Simulation summary

- ordered InP$_{0.5}$As$_{0.25}$Sb$_{0.25}$ (P-42m): PBE+D3(BJ) (remark: doubtful) shear modulus (VRH average) 22.30 GPa, Hill-averaged Young's modulus 58.75 GPa, elastic stiffness constant C$_{11}$ 72.92 GPa, elastic stiffness constant C$_{12}$ 45.24 GPa, elastic stiffness constant C$_{13}$ 42.45 GPa, elastic stiffness constant C$_{33}$ 76.30 GPa
- Sc3YIn2Ga3N9 (P31m): HSEsol calculated lowest direct band-gap energy E$_{dir}$ 3.192 eV
- hexagonal boron nitride, (0001) plane strained biaxially by -2.4%: rVV10 calculated lowest direct band-gap energy E$_{dir}$ 3.780 eV; vs experiment: BN (hexagonal (h-BN), P63/mmc): smallest direct gap = 6.4 eV (film, 300 K, photocurrent spectroscopy)
- MgZn$_2$O$_3$ (P3m1), pressurized to 6 GPa: GW (G0W0 from PBE) calculated band gap E$_g$ 2.77 eV; vs experiment: MgZn2O3 (alloy, P63mc): band gap = 3.99 eV (film, optical transmission)
- HfTiO4 (P21), +2% uniaxial strain along [001]: PET-OMat-S (machine-learned potential) V/N 10.9 Å³ per atom
- ScInAl$_2$O$_6$ (R3): MACE-MPA-0+D3(BJ) (machine-learned potential) V/N 10.1 Å³ per atom
- ordered W$_{0.75}$Mo$_{0.25}$Se$_{1.25}$Te$_{0.75}$ (P3m1): rev-vdW-DF2 calculated band gap E$_g$ 0.15 eV
- AgGaSeTe (P3m1), uniaxial strain ε = -2.4% along [0001]: PET-OMat-S (machine-learned potential) V/N 23.2 Å³ per atom
- YMnGa (P4/nmm): DFT (r2SCAN) DOS near E$_F$ (about ±0.2 eV) 0.638 states/eV per atom, spin polarization near the Fermi level -1.37 %, largest on-site spin moment 3.375 μ_B
- ordered Ta$_{0.5}$Nb$_{0.5}$VO$_5$ (Amm2), (001)-plane biaxial strain: +3%, cell clamped out of plane: PW91 (remark: doubtful) CBM effective mass 1.21 m_0
- HfZr$_4$CN$_4$ (R3m), (0001) plane strained biaxially by +3%: optB86b-vdW DOS near E$_F$ (about ±0.2 eV) 0.311 states/eV per atom
- Al$_2$PCl (Pmn2$_1$): MACE-MPA-0 (machine-learned potential) heat of formation -0.63 eV per atom